Computed values

compound; space group; system; method; result; experimental value
C2N2NiS2; C2/m, no. 12; -; BEEF-vdW; highest spin moment of any atom 1.350 μB; ordered moment = 1.75 μB (for Ni, 1.5 K, neutron powder diffraction)
GeIrNb; F-43m, no. 216; cell parameters taken from NbIrSn; r2SCANh; computed VBM–CBM gap 1.42 eV; -